First-principles data

HSE06 gives orthorhombic Li<sub>2</sub>Al (space group Cmcm) (on the lattice of Li2Ga) a D(E) averaged from about 0.2 eV below to about 0.2 eV above E<sub>F</sub> of 0.213 states/eV per atom. PBEsol gives orthorhombic K<sub>2</sub>AgSb (space group Cmcm) (-1.5% uniaxial strain along [100]) (remark: doubtful) an average high-frequency dielectric constant of 7.569 and a n<sub>avg</sub> (long-wavelength limit, mean over directions) of 2.751. PBEsol gives BaRhAsO6 (space group P312) (remark: without LO-TO splitting) a highest Γ-point phonon frequency of 680 1/cm. r²SCAN predicts that tetragonal YRhPO (space group P4/nmm) has a crystal density of 6.377 g/cm^3, a mean nearest-neighbour (NN) spacing of 2.290 angstrom, a length of lattice vector a of 3.931 angstrom, a lattice parameter c of 8.049 angstrom and a mean Rh-site bond distance (CN = 4) of 2.337 angstrom. HSE06 gives tetragonal ordered ZnS<sub>0.5</sub>Se<sub>0.5</sub> (space group I-42d) (-1% biaxial strain in the (110) plane) a calculated band gap of 2.8 eV. In experiments on CaMoO4 (I41/a), the volume is 12.99 Å³/atom (298 K, diffraction). PBEsol predicts that monoclinic CaMoO<sub>4</sub> (space group P2/c) (remark: doubtful: it relaxed to a cell whose proportions differ from the given one's by over 8%) has a volume per atom of 13 Å^3/atom. r²SCAN gives tetragonal Pb<sub>4</sub>CGe<sub>3</sub> (space group P-4m2) (+1.5% biaxial strain in the (001) plane) a volume per atom of 29 Å^3/atom. MS-PBEl gives trigonal TiNbSe<sub>4</sub> (space group P-3m1) a D(E) averaged from about 0.2 eV below to about 0.2 eV above E<sub>F</sub> of 0.465 states/eV per atom.